First-principles data

Crystal & Space group & Case & Method & Remark & Result & expt. \\
\hline
tetragonal platinum monosulfide (PtS) & P42/mmc & - & RS-DDH & - & computed largest eigenvalue gap in the neighborhood of the Fermi level 1.058 eV; computed occupied-unoccupied gap 1.058 eV & band gap = 0.64 eV (thermal gap) \\
Ge6SSeTe4 & P3m1 & - & HSE06 hybrid DFT & - & computed largest eigenvalue gap in the neighborhood of the Fermi level 0.618 eV; computed occupied-unoccupied gap 0.618 eV & - \\
monoclinic NaAuSe2 & P21/c & - & r²SCAN+D3(BJ) & - & computed largest eigenvalue gap in the neighborhood of the Fermi level 1.122 eV; computed occupied-unoccupied gap 1.122 eV & - \\
wurtzite ZnO & P63mc & Co substituting for Zn, 1 in 24 & DD-r²SCANH & doubtful & computed largest eigenvalue gap in the neighborhood of the Fermi level 2.872 eV & undoped ZnO (wurtzite, P63mc): band gap = 3.4 eV (300 K) \\
tetragonal CuIn4AlSe8 & P-42m & sulfur substituting for selenium (next to 1 Cu and 2 In), substituted fraction x = 1/16 & HSE06 hybrid DFT & - & computed largest eigenvalue gap in the neighborhood of the Fermi level 1.284 eV; computed occupied-unoccupied gap 1.284 eV & - \\
monoclinic InGaPAs & Pm & - & r2SCAN meta-GGA & - & computed largest eigenvalue gap in the neighborhood of the Fermi level 0.710 eV; computed occupied-unoccupied gap 0.710 eV & - \\
rhombohedral Mg2IrInO6 & R3 & neutral magnesium vacancy (site 2 of 2), 40-atom simulation cell & HSE06 hybrid DFT & not the ground state; doubtful: the result may have an error that comes from the set-up or the analysis & computed largest eigenvalue gap in the neighborhood of the Fermi level 0.398 eV & - \\
2H-barium nickel trioxide & - & - & HSE06 hybrid DFT & - & computed largest eigenvalue gap in the neighborhood of the Fermi level 3.170 eV; computed occupied-unoccupied gap 3.170 eV & - \\
tetragonal CdZnSSe & P-4m2 & - & evGW0@PBEsol & - & computed largest eigenvalue gap in the neighborhood of the Fermi level 1.766 eV; computed occupied-unoccupied gap 1.766 eV & Cd0.5Zn0.5S0.5Se0.5 (wurtzite, P63mc): band gap = 2.45 eV (film, 300 K, optical transmission) \\
tetragonal TlCuSe & P4/nmm & - & TASK & - & computed largest eigenvalue gap in the neighborhood of the Fermi level 0.538 eV; computed occupied-unoccupied gap 0.538 eV & TlCuSe (P4/nmm): band gap = 0.56 eV (polycrystal, doped, Arrhenius fit of Hall carrier density) \\
rhombohedral Mg2Co3CuO8 & R3m & neutral copper-on-magnesium antisite defect (6-fold site), 28-atom simulation cell & r²SCAN0 & doubtful: the run may have ended in a false, metastable or unconverged electronic or spin state & computed largest eigenvalue gap in the neighborhood of the Fermi level 1.402 eV; computed occupied-unoccupied gap 0.000 eV; M_tot per cell 1 μB; max. atomic spin moment m_s 1.029 μB & - \\
2H-ScCuO2 & - & manganese substituting for copper, substituted fraction x = 1/8 & DFT (PBEsol) & - & computed largest eigenvalue gap in the neighborhood of the Fermi level 0.452 eV; computed occupied-unoccupied gap 0.133 eV & undoped ScCuO2 (phase not stated): optical gap = 3.3 eV \\
monoclinic Zn3Al2Zr3N8 & Cm & - & DFT (PBEsol) & - & computed largest eigenvalue gap in the neighborhood of the Fermi level 1.736 eV; computed occupied-unoccupied gap 1.736 eV & - \\
orthorhombic RbGaH2 & Pnma & cesium substituting for rubidium, substituted fraction x = 1/16 & DD-PBE0 & - & computed largest eigenvalue gap in the neighborhood of the Fermi level 2.529 eV; computed occupied-unoccupied gap 2.529 eV & - \\
monoclinic MgCu2SiS3Se & Cm & chlorine substituting for sulfur (site 1 of 2), substituted fraction x = 1/15 & GW (G0W0@r²SCAN) & - & computed largest eigenvalue gap in the neighborhood of the Fermi level 1.371 eV; computed occupied-unoccupied gap 1.371 eV & - \\
triclinic Mg2Pb4S3Se3 & P1 & arsenic substituting for sulfur (site 2 of 3), substituted fraction x = 1/6 & GAM & - & computed largest eigenvalue gap in the neighborhood of the Fermi level 0.526 eV; computed occupied-unoccupied gap 0.000 eV & - \\